Simulation summary

According to PET-OMAD-S (machine-learned potential), hexagonal NaBeSb [P-6m2, no. 187] has an elastic stiffness constant C44 of 8.34 GPa and a Poisson's ratio (Hill) of 0.233. According to hybrid DFT (HSE06), tetragonal Y3Au2In [P4/mmm, no. 123] (-1% biaxial strain in the (100) plane) has a lowest optical-branch frequency at the BZ center (negative for an imaginary mode) of 47.05 1/cm. According to DFT (r2SCAN), LaYTa2O8 [P2] (+2.4% biaxial strain in the (001) plane) has a strain-induced change in total energy of 10.32 meV atom⁻¹ and an average in-plane stress (tensile positive) of 5.010 GPa. According to HISS, monoclinic TaW2Nb [C2/m, no. 12] has a computed band-gap energy of 0.00 eV. According to hybrid DFT (HSE06), monoclinic In3AsS3 [Cm, no. 8] (+4.5% uniaxial strain along [001], other dimensions held) (remark: without LO-TO splitting) has a highest-frequency Γ mode without LO–TO splitting of 348 1/cm. At the PBEsol+D3(BJ) level, GaAl3As3Sb [Pmm2] shows a computed smallest direct gap of 0.826 eV. According to DFT (r2SCAN), monoclinic Na2YSbS4 [P2/m, no. 10] (remark: doubtful) has an electron band mass of 0.40 m_0. At the hybrid DFT (HSE06) level, Be2PbS3 [P-3m1] (remark: doubtful: it includes the strain energy of another functional's geometry) shows a formation energy of -0.43 eV/atom. At the DFT (PBEsol) level, TiPdNiAl [F-43m] (remark: without LO-TO splitting) shows a highest-frequency Γ mode without LO–TO splitting of 296 1/cm. According to hybrid DFT (HSE06), hexagonal FeGe [P6/mmm, no. 191] has a near-Fermi-level density of states (DOS, window half-width ≈ 0.2 eV) of 0.302 states/eV per atom, a spin polarization near the Fermi level of -8.54 % and a maximum site-projected spin moment of 2.916 μ_B. In experiments on it, the ordered moment is 1.7 μB (for Fe, roughly). At the DFT (PBEsol) level, tetragonal Li2InAlSe4 [I-4, no. 82] shows a lowest optical-branch frequency at the BZ center (negative for an imaginary mode) of 63.88 1/cm, a ⟨ε_∞⟩ of 5.607, an isotropically averaged refractive index n(λ → ∞) of 2.368 and a double refraction (n_e − n_o) of 0.072. At the TM level, hexagonal BSb [P63mc, no. 186] shows a computed band-gap energy of 0.69 eV.